TiGeSi (No. 65) was studied in r²SCAN+SOC, where its V/N equals 15.1 Å³ per atom.
Pb4SSeTe2 (No. 156) was studied in SevenNet-l3i5 (machine-learned potential), where its V/N equals 39.9 Å³ per atom.
Within DFT (LDA), MoAl (No. 227) is found to have a V/N of 14.4 Å³ per atom.
Within DFT-PBEsol, SnC5Si2 (I-4) is found to have a V/N of 10.2 Å³ per atom.
anti-ReO3 Cu3N was studied in rev-vdW-DF2, where its V/N equals 14.2 Å³ per atom. In the lab, it shows a volume of 13.87 Å³/atom (diffraction).
Within optB88-vdW, Hf2ZrRh (No. 123) ([110] axis strained uniaxially by -0.8%) is found to have a V/N of 19.7 Å³ per atom.
Na2CdSnS4 (No. 82) was studied in DFT-PBEsol, where its V/N equals 26.3 Å³ per atom.
Ba2LaSbO6 (No. 225) was studied in DFT-r2SCAN, where its V/N equals 16.3 Å³ per atom.
InAl4N2P3 (R3m) (+1% biaxial strain in the (10-10) plane) was studied in HISS+SOC, where its V/N equals 17.1 Å³ per atom.
Al7P3As2Sb2 (No. 160) was studied in DFT-r2SCAN, where its V/N equals 23.6 Å³ per atom.
MgI2 (No. 166) was studied in rVV10, where its V/N equals 34.9 Å³ per atom. As measured, MgI2 (P-3m1) has a volume of 34.18 Å³/atom (150 K, diffraction).
Within DFT-r2SCAN, NbNi4Ga (No. 12) (-1% (010) biaxial strain) is found to have a V/N of 12.1 Å³ per atom.